First-principles data

We ran r2SCAN meta-GGA on CuRh2Mg3Y3 (space group P-62m) (remark: metallic, and in good metals electrons carry most of the heat) and found that its bulk over shear modulus is 2.72, its longitudinal sound speed is 4.63 km/s, its transverse sound speed is 2.30 km/s, its mean sound speed is 2.58 km/s, its Debye temperature is 280 K and its minimum lattice thermal conductivity is 0.68 W/(m K).
We ran r2SCAN meta-GGA on IrPtO4 (space group P2/m) and found that its bulk over shear modulus is 2.52, its longitudinal sound speed is 5.66 km/s, its transverse sound speed is 2.88 km/s, its mean sound speed is 3.23 km/s, its Debye temperature is 436 K and its minimum lattice thermal conductivity is 1.3 W/(m K).
When IrCa5 (space group Pnma) is calculated with r2SCAN meta-GGA (remark: metallic, and in good metals electrons carry most of the heat), the bulk over shear modulus is 1.63, the longitudinal sound speed is 3.80 km/s, the transverse sound speed is 2.21 km/s, the mean sound speed is 2.45 km/s, the Debye temperature is 225 K and the minimum lattice thermal conductivity is 0.44 W/(m K).
We ran r2SCAN meta-GGA on NiMo3Ti4 (space group Pmmm) (remark: metallic, and in good metals electrons carry most of the heat) and found that its bulk over shear modulus is 4.22, its longitudinal sound speed is 5.62 km/s, its transverse sound speed is 2.38 km/s, its mean sound speed is 2.69 km/s, its Debye temperature is 324 K and its minimum lattice thermal conductivity is 0.95 W/(m K).
We ran r2SCAN+rVV10 on CoCaP (space group P4/nmm) (remark: metallic, and in good metals electrons carry most of the heat) and found that its bulk over shear modulus is 1.11, its longitudinal sound speed is 4.79 km/s, its transverse sound speed is 3.07 km/s, its mean sound speed is 3.37 km/s, its Debye temperature is 378 K and its minimum lattice thermal conductivity is 0.86 W/(m K).
When Cd2SrGe2 (space group I4/mmm) is calculated with r2SCAN meta-GGA (remark: metallic, and in good metals electrons carry most of the heat), the bulk over shear modulus is 3.23, the longitudinal sound speed is 3.47 km/s, the transverse sound speed is 1.63 km/s, the mean sound speed is 1.83 km/s, the Debye temperature is 189 K and the minimum lattice thermal conductivity is 0.45 W/(m K).
We ran r2SCAN meta-GGA on Ga (gallium) (space group Cmcm) (remark: metallic, and in good metals electrons carry most of the heat) and found that its bulk over shear modulus is 3.12, its longitudinal sound speed is 3.73 km/s, its transverse sound speed is 1.77 km/s, its mean sound speed is 1.99 km/s, its Debye temperature is 225 K and its minimum lattice thermal conductivity is 0.58 W/(m K). Experiment gives Ga (Cmce) a mean speed of sound of 2.965 km/s (single crystal, 4.2 K) and a Debye temperature of 320 K (low-temperature value).
When C26H46Si2 (space group P-1) is calculated with r2SCAN+rVV10, the bulk over shear modulus is 1.83, the longitudinal sound speed is 4.10 km/s, the transverse sound speed is 2.30 km/s, the mean sound speed is 2.56 km/s, the Debye temperature is 376 K and the minimum lattice thermal conductivity is 1.2 W/(m K).